DFT results

According to GGA-PBE, Al4Ir3 (C2/m) (remark: doubtful: the cell's symmetry or starting geometry may have kept it from a lower structure) has a volume of 17.4 Å³ per atom.

At the GGA-PBE level, O2Pb3S2Ti3 (C2) shows a mean distance from the Pb site to its first shell of neighbours of 3.079 Å.

At the SCAN level, MgPb2S2Se (Immm) shows an electron effective mass of 0.25 electron masses.

At the PET-OMAD-S (machine-learned potential) level, Mo3Nb (R-3m) shows a bulk modulus of 234 GPa.

At the r²SCAN level, Cd2Zn2S3Se (R3m) (+1.5% uniaxial strain along [0001]) shows a lattice constant a of 3.986 Å, a lattice constant c of 81.28 Å, a density of 4.727 g/cm³, a mean distance to the nearest neighbour of 2.438 Å, a shortest distance from Cd to its first shell of neighbours of 2.518 Å and a longest distance from Cd to its first shell of neighbours of 2.634 Å.

According to MACE-MPA-0+D3(BJ) (machine-learned potential), Ge4NiPtRu2 (Pm) (under biaxial strain of -0.8% in the (001) plane) has a volume of 14.6 Å³ per atom.

At the BLYP level, cubic O3PbTi (Pm-3m) (relaxed from Pmmm) shows a volume of 12.9 Å³ per atom. As measured, O3PbTi (P4mm) has a volume of 12.68 Å³/atom (298 K, diffraction).

According to HSEsol, a free-standing 2D crystal of GeS (uniaxial strain of +2.4% in the sheet plane, transverse to the shortest primitive vector, no Poisson relaxation) has an ionization energy of 5.08 eV.